DFT results

hexagonal tungsten disilicide (space group P6<sub>2</sub>22); PBE; G<sub>Hill</sub> 147.5 GPa; Young's modulus (Voigt–Reuss–Hill average) 361.9 GPa; second-order elastic constant C<sub>11</sub> 422.5 GPa; second-order elastic constant C<sub>12</sub> 78.48 GPa; second-order elastic constant C<sub>13</sub> 144.0 GPa; second-order elastic constant C<sub>33</sub> 411.5 GPa [experiment: WSi2 (I4/mmm): shear modulus 204 GPa; WSi2 (tetragonal, I4/mmm): Young's modulus 438 GPa]
MgCdZnO<sub>3</sub> (space group P3m1); PBEsol; G<sub>Hill</sub> 67.02 GPa; Young's modulus (Voigt–Reuss–Hill average) 176.6 GPa; second-order elastic constant C<sub>11</sub> 251.6 GPa; second-order elastic constant C<sub>12</sub> 116.1 GPa; second-order elastic constant C<sub>13</sub> 108.3 GPa
Pb<sub>3</sub>GeSe<sub>4</sub> (space group Pm-3m); PET-MAD-S 1.6 (machine-learned potential); G<sub>Hill</sub> 24.98 GPa; Young's modulus (Voigt–Reuss–Hill average) 64.33 GPa; second-order elastic constant C<sub>11</sub> 120.7 GPa; second-order elastic constant C<sub>12</sub> 15.35 GPa; second-order elastic constant C<sub>44</sub> 14.38 GPa; VRH Poisson's ratio 0.287
PdCoSi2 (space group Pmc21); PET-OMat-S (machine-learned potential); G<sub>Hill</sub> 79.34 GPa; Young's modulus (Voigt–Reuss–Hill average) 205.3 GPa; VRH Poisson's ratio 0.294; polycrystalline longitudinal sound velocity 6.269 km s⁻¹; shear sound speed (polycrystalline) 3.385 km s⁻¹; Debye characteristic temperature from elastic data 475.0 K
Ge<sub>3</sub>Si<sub>3</sub>N<sub>8</sub> (space group Cc); PET-OMAD-S (machine-learned potential); G<sub>Hill</sub> 105.7 GPa; Young's modulus (Voigt–Reuss–Hill average) 268.7 GPa; VRH Poisson's ratio 0.271; empirically estimated Vickers hardness 15.97 GPa; polycrystalline longitudinal sound velocity 8.855 km s⁻¹; shear sound speed (polycrystalline) 4.966 km s⁻¹
Pb<sub>2</sub>ZrHfO<sub>6</sub> (space group P4/mmm), at the lattice parameters of Pb<sub>2</sub>ZrTiO<sub>6</sub>; MACE-MPA-0 (machine-learned potential); G<sub>Hill</sub> 90.87 GPa; Young's modulus (Voigt–Reuss–Hill average) 239.0 GPa; second-order elastic constant C<sub>11</sub> 336.6 GPa; second-order elastic constant C<sub>12</sub> 203.3 GPa; second-order elastic constant C<sub>13</sub> 120.3 GPa; second-order elastic constant C<sub>33</sub> 381.2 GPa
RuNiSi<sub>4</sub> (space group R-3m); MACE-MPA-0 (machine-learned potential); G<sub>Hill</sub> 16.59 GPa; Young's modulus (Voigt–Reuss–Hill average) 48.06 GPa; second-order elastic constant C<sub>11</sub> 170.0 GPa; second-order elastic constant C<sub>12</sub> 139.3 GPa; second-order elastic constant C<sub>13</sub> 146.0 GPa; second-order elastic constant C<sub>33</sub> 228.1 GPa
CaCo2PAs (space group I4mm); MACE-MPA-0 (machine-learned potential) (remark: doubtful: it relaxed to a cell whose proportions differ from the given one's by over 8%); G<sub>Hill</sub> 27.86 GPa; Young's modulus (Voigt–Reuss–Hill average) 72.38 GPa; second-order elastic constant C<sub>11</sub> 167.6 GPa; second-order elastic constant C<sub>12</sub> 66.40 GPa; second-order elastic constant C<sub>13</sub> 57.22 GPa; second-order elastic constant C<sub>33</sub> 42.62 GPa
Cd3BiPAs2 (space group P-6m2); MACE-MPA-0 (machine-learned potential); G<sub>Hill</sub> 6.40 GPa; Young's modulus (Voigt–Reuss–Hill average) 18.18 GPa; second-order elastic constant C<sub>11</sub> 51.29 GPa; second-order elastic constant C<sub>12</sub> 42.83 GPa; second-order elastic constant C<sub>13</sub> 16.20 GPa; second-order elastic constant C<sub>33</sub> 90.35 GPa
Sc<sub>4</sub>C<sub>3</sub> (space group R-3m); LDA; G<sub>Hill</sub> 41.74 GPa; Young's modulus (Voigt–Reuss–Hill average) 113.1 GPa; second-order elastic constant C<sub>11</sub> 182.1 GPa; second-order elastic constant C<sub>12</sub> 112.6 GPa; second-order elastic constant C<sub>13</sub> 96.63 GPa; second-order elastic constant C<sub>33</sub> 192.0 GPa
Zr<sub>2</sub>HfN<sub>3</sub> (space group Immm); PET-OMat-S (machine-learned potential); G<sub>Hill</sub> 131.0 GPa; Young's modulus (Voigt–Reuss–Hill average) 332.8 GPa; VRH Poisson's ratio 0.270; polycrystalline longitudinal sound velocity 6.684 km s⁻¹; shear sound speed (polycrystalline) 3.751 km s⁻¹; Debye characteristic temperature from elastic data 543.2 K
Mg<sub>4</sub>S<sub>3</sub>Te (space group P3m1); PET-MAD-S 1.6 (machine-learned potential); G<sub>Hill</sub> 18.60 GPa; Young's modulus (Voigt–Reuss–Hill average) 49.69 GPa; second-order elastic constant C<sub>11</sub> 77.43 GPa; second-order elastic constant C<sub>12</sub> 39.98 GPa; second-order elastic constant C<sub>13</sub> 36.21 GPa; second-order elastic constant C<sub>33</sub> 75.23 GPa
Ga<sub>6</sub>Al<sub>2</sub>NAs<sub>7</sub> (space group P3m1); GFN1-xTB (tight binding); G<sub>Hill</sub> 27.51 GPa; Young's modulus (Voigt–Reuss–Hill average) 71.90 GPa; second-order elastic constant C<sub>11</sub> 101.0 GPa; second-order elastic constant C<sub>12</sub> 50.13 GPa; second-order elastic constant C<sub>13</sub> 32.83 GPa; second-order elastic constant C<sub>33</sub> 124.5 GPa
TaNb<sub>2</sub>C<sub>3</sub> (space group P-6m2); PET-OMat-S (machine-learned potential); G<sub>Hill</sub> 94.67 GPa; Young's modulus (Voigt–Reuss–Hill average) 254.2 GPa; second-order elastic constant C<sub>11</sub> 426.4 GPa; second-order elastic constant C<sub>12</sub> 176.1 GPa; second-order elastic constant C<sub>13</sub> 160.7 GPa; second-order elastic constant C<sub>33</sub> 588.9 GPa
MnFe<sub>2</sub>Ni<sub>3</sub> (space group P2/m); MEAM (force field); G<sub>Hill</sub> 38.69 GPa; Young's modulus (Voigt–Reuss–Hill average) 108.0 GPa; VRH Poisson's ratio 0.395; polycrystalline longitudinal sound velocity 5.219 km s⁻¹; shear sound speed (polycrystalline) 2.172 km s⁻¹; Debye characteristic temperature from elastic data 323.5 K
Cu3Au-type Pd<sub>3</sub>Sn; PBE (remark: doubtful: differences from other cells or methods may come from unequal k-meshes, smearings or other settings); G<sub>Hill</sub> 50.50 GPa; Young's modulus (Voigt–Reuss–Hill average) 135.8 GPa; second-order elastic constant C<sub>11</sub> 193.3 GPa; second-order elastic constant C<sub>12</sub> 120.9 GPa; second-order elastic constant C<sub>44</sub> 63.17 GPa; VRH Poisson's ratio 0.344
LiAsSe2 (space group R-3m); PBE; G<sub>Hill</sub> 29.70 GPa; Young's modulus (Voigt–Reuss–Hill average) 72.74 GPa; second-order elastic constant C<sub>11</sub> 101.9 GPa; second-order elastic constant C<sub>12</sub> 23.94 GPa; second-order elastic constant C<sub>13</sub> 21.42 GPa
MgCdZn2O4 (space group R3m); MACE-MPA-0+D3(BJ) (machine-learned potential); G<sub>Hill</sub> 31.61 GPa; Young's modulus (Voigt–Reuss–Hill average) 86.99 GPa; second-order elastic constant C<sub>11</sub> 170.7 GPa; second-order elastic constant C<sub>12</sub> 87.15 GPa; second-order elastic constant C<sub>13</sub> 83.55 GPa; second-order elastic constant C<sub>33</sub> 205.6 GPa
rhombohedral bismuth(III) selenide; PBE+D3(BJ); G<sub>Hill</sub> 23.88 GPa; Young's modulus (Voigt–Reuss–Hill average) 59.29 GPa; second-order elastic constant C<sub>11</sub> 86.37 GPa; second-order elastic constant C<sub>12</sub> 23.53 GPa; second-order elastic constant C<sub>13</sub> 24.27 GPa [experiment: Bi2Se3 (rhombohedral, R-3m): Young's modulus 58.6 GPa (298 K, 360 nm polycrystalline (001)-oriented film on sapphire, nanoindentation)]
LiMgF<sub>3</sub> (space group Pm-3m); PBE+D3(BJ); G<sub>Hill</sub> 42.43 GPa; Young's modulus (Voigt–Reuss–Hill average) 107.4 GPa; second-order elastic constant C<sub>11</sub> 164.3 GPa; second-order elastic constant C<sub>12</sub> 32.69 GPa; second-order elastic constant C<sub>44</sub> 31.39 GPa
In<sub>2</sub>NP (space group P-4m2); PBEsol; G<sub>Hill</sub> 35.66 GPa; Young's modulus (Voigt–Reuss–Hill average) 94.65 GPa; second-order elastic constant C<sub>11</sub> 153.3 GPa; second-order elastic constant C<sub>12</sub> 48.79 GPa; second-order elastic constant C<sub>13</sub> 75.06 GPa; second-order elastic constant C<sub>33</sub> 117.9 GPa
Cd<sub>6</sub>Sn<sub>2</sub>Se<sub>7</sub>Te (space group Pm); PET-OMAD-S (machine-learned potential); G<sub>Hill</sub> 25.72 GPa; Young's modulus (Voigt–Reuss–Hill average) 67.42 GPa; VRH Poisson's ratio 0.310; polycrystalline longitudinal sound velocity 3.677 km s⁻¹; shear sound speed (polycrystalline) 1.927 km s⁻¹; Debye characteristic temperature from elastic data 222.9 K
TiSnSi2O8 (space group Immm); MACE-MPA-0 (machine-learned potential); G<sub>Hill</sub> 135.2 GPa; Young's modulus (Voigt–Reuss–Hill average) 338.2 GPa
Sc5AlN6 (space group C2/m); PBEsol; G<sub>Hill</sub> 162.5 GPa; Young's modulus (Voigt–Reuss–Hill average) 389.9 GPa